Calculated properties

Formula; Space group; Case; Functional; Remark; Result; experimental value
tetragonal SrPt3P; I4mm; -; hybrid DFT (HSE06); -; formation energy -0.92 eV per atom; -
orthorhombic MgSO4; Pmn2_1; -; hybrid DFT (HSE06); -; volume 10.8 Å³ per atom; MgSO4 (Pnma): volume 11.30 Å³/atom (4 K, diffraction)
cubic PdCuAl2; Fm-3m; -; AM05; -; volume 13.5 Å³ per atom; -
tetragonal CaPtNiGa2; I-4m2; -; DFT (r2SCAN); -; "density of states within about 0.2 eV of the Fermi level 0.470 states/eV per atom; Drude plasma energy (mean over directions) 4.428 eV; Drude plasma energy (in the basal plane) 4.054 eV; Drude plasma energy (along c) 5.094 eV; resistivity times mean free path, ρλ (mean over directions) 14.62 10⁻¹⁶ Ω m²; resistivity times mean free path, ρλ (in the basal plane) 15.22 10⁻¹⁶ Ω m²"; -
orthorhombic TiGe; Cmcm; -; MACE-MPA-0 (machine-learned potential); without LO-TO splitting; highest zone-center phonon frequency 273 cm⁻¹; -
CdZn4S4Se; R3m; -; Stillinger-Weber (force field); -; "shear modulus (Hill average) 30.77 GPa; Young's modulus (Hill average) 82.11 GPa; elastic constant C11 128.2 GPa; elastic constant C12 61.65 GPa; elastic constant C13 58.28 GPa; elastic constant C33 129.7 GPa"; -
rhombohedral Ba3Zn3SbAs2H3; R3; -; DFT-PBEsol; -; formation energy -0.73 eV per atom; -
Zn2BiS; R-3m; -; hybrid DFT (HSE06); -; volume 20.6 Å³ per atom; -
rhombohedral ordered Mg0.5Hg0.5S; R-3m; -; vdW-DF-C09; -; elastic constant C44 -7.04 GPa; -
NaInW2O8; P-3m1; -; DFT (r2SCAN); -; formation energy -2.20 eV per atom; -
RuPd2NiGe2; P-4m2; -; DFT-PBEsol; -; "density of states within about 0.2 eV of the Fermi level 0.781 states/eV per atom; shear modulus (Hill average) 43.68 GPa; Young's modulus (Hill average) 121.6 GPa; elastic constant C11 209.9 GPa; elastic constant C12 167.6 GPa; elastic constant C13 162.1 GPa"; -
Ti3Hf; P63/mmc; -; MS-PBEl; -; calculated band gap 0.00 eV; -
NbWMoC3; Cm; -; DFT-PBEsol; -; volume 10.6 Å³ per atom; -
cubic Zr3SnO; Pm-3m; -; PBEsol+U; without LO-TO splitting; highest zone-center phonon frequency 472 cm⁻¹; -
tetragonal HfRh2Cu; P4/mmm; -; DFT (r2SCAN); -; volume 14.6 Å³ per atom; -
orthorhombic Ce2Ru2Zn; Immm; -; DFT-PBEsol; -; formation energy -0.30 eV per atom; -
trigonal Hg6S5Se; P31m; -; PET-OMat-S (machine-learned potential); -; "elastic constant C44 13.82 GPa; Poisson's ratio (Hill average) 0.350; longitudinal speed of sound in a polycrystal 3.072 km/s; transverse speed of sound in a polycrystal 1.475 km/s; elastic Debye temperature 163.3 K"; -
orthorhombic Cs3Na3H4F2; Amm2; -; DFT-PBEsol; -; "mean electronic relative permittivity 2.952; long-wavelength refractive index (mean over directions) 1.718"; -
L12 HfPt3; -; under biaxial strain of -2.25% in the (001) plane, other dimensions fixed; DFT (LDA); -; lowest optical phonon at the zone centre (negative if imaginary) 128.0 cm⁻¹; -
tetragonal ordered SrSe0.8Te0.2; I4/m; -; DFT-PBEsol; -; "long-wavelength refractive index (mean over directions) 2.362; birefringence (extraordinary less ordinary index) -0.001"; -
cubic CoMn; Pm-3m; -; PET-OMat-S (machine-learned potential); -; formation energy -0.06 eV per atom; -
Hg3Se2S; Cm; -; DFT (r2SCAN); -; highest zone-centre vibration of the computed cell 253.5 cm⁻¹; -
K2NiF4-type Ba2SnO4; -; shear strain of +4.5% between the [001] and [100] directions; hybrid DFT (HSE06); -; "calculated smallest direct gap 4.796 eV; energy relative to the unstrained cell 4.754 meV/atom; shear stress 2.069 GPa"; -
rhombohedral HfZrCO; R3m; -; hybrid DFT (HSE06); -; density of states within about 0.2 eV of the Fermi level 0.060 states/eV per atom; -
MgCd2O3; P-3m1; +1.5% biaxial strain in the (0001) plane, other dimensions held; DFT (r2SCAN); -; "energy relative to the unstrained cell 5.094 meV/atom; mean in-plane stress, positive in tension 4.768 GPa"; -
monoclinic Fe5Ga; C2/m; ε_[010] = +2.4%, uniaxial; DFT (r2SCAN); -; calculated band gap 0.00 eV; -
tetragonal CoSn2; I4/mcm; +3% strain along [110], no Poisson relaxation; DFT (r2SCAN); -; lowest optical phonon at the zone centre (negative if imaginary) 92.41 cm⁻¹; -
AlVO4; Cmcm; -; PBEsol+U; -; calculated smallest direct gap 3.371 eV; -
rhombohedral Mg2CdZn2O5; R-3m; ε_[1-100] = +1.5%, uniaxial; DFT-PBEsol; without LO-TO splitting; highest zone-center phonon frequency 595 cm⁻¹; -
orthorhombic CdZnPbO4; Imma; -; DFT-PBEsol; -; bulk modulus 130 GPa; -
ZnCo3Al2; P4/mmm; on the lattice of MgCo3Al2; DFT (r2SCAN); -; "resistivity from phonons at 300 K (in the basal plane) 4.686 μΩ cm; resistivity from phonons at 300 K (along c) 6.274 μΩ cm; electron-phonon coupling constant λ 0.070; electrons' mean free path at 300 K 31.41 nm"; -
cubic CoMg; Pm-3m; -; optPBE-vdW; -; net magnetic moment 0.32 μB per atom; -